According to DFT-LDA, MnCaSO2 (#123) (under an applied pressure of 2 GPa) has a net magnetization of 0.00 Bohr magnetons per atom. At the LDA+U level, VWSe2Te2 (#187) (moments aligned ferromagnetically) shows a net magnetization of 0.20 Bohr magnetons per atom. According to PBE+U, NiTl2MgF7 (#74) has a net magnetization of 0.00 Bohr magnetons per atom. At the r²SCAN level, Co2ZnNb2O8 (C2/c) shows a net magnetization of 0.00 Bohr magnetons per atom. At the GGA-PBEsol level, Heusler GaMnCo2 (under an applied pressure of 4 GPa) shows a net magnetization of 1.02 Bohr magnetons per atom. Measurements on GaMnCo2 (cubic Heusler, Fm-3m) at ambient pressure find a saturation moment per atom of 1.01 μB. According to r²SCAN, SnCr2CaO6 (#5) has a net magnetization of 0.60 Bohr magnetons per atom. At the LDA (VWN) level, BiRuSc2O6 (#146) (remark: doubtful: the smearing may have much effect on the result) shows a net magnetization of 0.10 Bohr magnetons per atom. At the GGA-PBEsol level, Ti2NbHfO8 (#89) (biaxially strained by -1.6% in the (100) plane) shows a net magnetization of 0.08 Bohr magnetons per atom. At the GGA-PBE level, NiCoRu2 (#10) shows a net magnetization of 0.36 Bohr magnetons per atom. According to PBE+U, SrMgMnF6 (P-31c) has a net magnetization of 0.56 Bohr magnetons per atom. According to LDA (VWN), Cr2CdS4 thiospinel has a net magnetization of 0.86 Bohr magnetons per atom. In the lab, it shows a saturation moment per atom of 0.8571 μB. At the mBJ level, MnTiO3 (R3c) shows a net magnetization of 0.00 Bohr magnetons per atom. At the GGA-PBEsol level, EuTe (#225) (+1% axial strain in the [111] direction) shows a net magnetization of 3.49 Bohr magnetons per atom. According to GGA-PBEsol, SnBi2FeO6 (#146) has a net magnetization of 0.40 Bohr magnetons per atom. According to rVV10, FeBr3 (#148) (biaxially strained by -1.2% in the (0001) plane) has a net magnetization of 0.00 Bohr magnetons per atom. According to DFT-LDA, Ni2Co2SiGe (#187) has a net magnetization of 0.00 Bohr magnetons per atom. At the r²SCAN level, LaCrGe3 (P63/mmc) (+3% biaxial strain in the (11-20) plane) shows a net magnetization of 0.44 Bohr magnetons per atom. When unstrained LaCrGe3 (hexagonal, P63/mmc) is measured, the saturation moment per atom is 0.25 μB. According to GGA-PBEsol, PtNiO2 (R-3m) (remark: not the ground state) has a net magnetization of 0.25 Bohr magnetons per atom. At the GGA-PBE level, CoWB (#62) shows a net magnetization of 0.00 Bohr magnetons per atom. At the PW91 level, MnCu3KS4 (#215) shows a net magnetization of 0.33 Bohr magnetons per atom. At the GGA-PBEsol level, Co4B3 (#15) (+3% axial strain in the [010] direction) shows a net magnetization of 0.12 Bohr magnetons per atom. According to GGA-PBEsol, Au3Co2 (#166) has a net magnetization of 0.73 Bohr magnetons per atom. According to r²SCAN+rVV10, CoCuPt (#216) has a net magnetization of 0.83 Bohr magnetons per atom. At the GGA-PBEsol level, NiFe3B2 (#42) (+1.2% shear deformation between [100] and [010]) shows a net magnetization of 0.97 Bohr magnetons per atom. According to AM05, Mn2SiO4 (#227) (keeping the Co2SiO4 lattice) has a net magnetization of 1.31 Bohr magnetons per atom. At the DFT-LDA level, MoNb3S8 (#187) shows a net magnetization of 0.00 Bohr magnetons per atom. According to WC, Ru5Ni3 (Im-3m) has a net magnetization of 0.08 Bohr magnetons per atom. At the GGA-PBE level, CdCrSi (C2) (remark: doubtful) shows a net magnetization of 0.20 Bohr magnetons per atom. At the LDA (VWN) level, NiCo7Fe8 (#123) shows a net magnetization of 2.19 Bohr magnetons per atom. According to r²SCAN, MnCo2Pd (P4mm) has a net magnetization of 1.95 Bohr magnetons per atom. According to r²SCAN, FeB-type MnB (under an applied pressure of 4.5 GPa) has a net magnetization of 1.01 Bohr magnetons per atom. Experimentally, MnB (Pnma) at ambient pressure has a saturation moment per atom of 0.9153 μB (polycrystal, 96.2% dense, 5 K, SQUID magnetometry). According to r²SCAN, AlMo4Se8 (#216) has a net magnetization of 0.08 Bohr magnetons per atom.